InPtLi2 (space group F-43m, No. 216) was studied in PBEsol, where its computed energy band gap equals 0.00 eV.

magnesia (uniaxial strain ∥ [001]: +1.6%) was studied in PBE, where its computed energy band gap equals 4.64 eV. Measurements on unstrained MgO (Fm-3m) find a band gap of 7.7 eV (direct, optical).

Within HSE06, tetragonal PbTiO3 (space group P4mm) is found to have a computed energy band gap of 2.93 eV.

copper(I) oxide (space group Pn-3m, No. 224) (at 8 GPa) was studied in TPSS, where its computed energy band gap equals 0.65 eV. Measurements on Cu2O (Pn-3m) at ambient pressure find a band gap of 2.1 eV (298 K).

Within PBE0, α-quartz silicon dioxide (space group P3121, No. 152) is found to have a computed energy band gap of 8.34 eV. Measurements on it find a band gap of 9.0 eV (quartz, approximate).

InAlO3 (space group R3m) was studied in rSCAN, where its computed energy band gap equals 2.91 eV.

zinc-blende cadmium sulphide (space group F-43m, No. 216) ((111) biaxial strain, ε∥ = +2%, ε⊥ = 0) was studied in PBE0, where its computed energy band gap equals 2.70 eV. Measurements on unstrained CdS (β, zincblende, F-43m) find a band gap of 2.5 eV.

CdZnLi2As2 (space group P-4m2, No. 115) was studied in r²SCANh, where its computed energy band gap equals 1.30 eV.

ZnBeS2 (space group P-4m2, No. 115) was studied in HSE06, where its computed energy band gap equals 4.08 eV.

zinc telluride was studied in HSEsol, where its computed energy band gap equals 2.11 eV. Experiment gives ZnTe (F-43m) a band gap of 2.39 eV (2 K).

hexagonal niobium diboride (uniaxially strained by +1% along [0001], zero transverse strain) was studied in LDA, where its computed energy band gap equals 0.00 eV. Experimentally, unstrained NbB2 (AlB2 type, P6/mmm) has a band gap of 0 eV (a metal, no gap).

vacancy-ordered double perovskite cesium hexachlorotellurate was studied in HSE06@PBE, where its computed energy band gap equals 3.47 eV. As measured, Cs2TeCl6 (Fm-3m) has an optical gap of 2.51 eV (powder, optical absorption edge).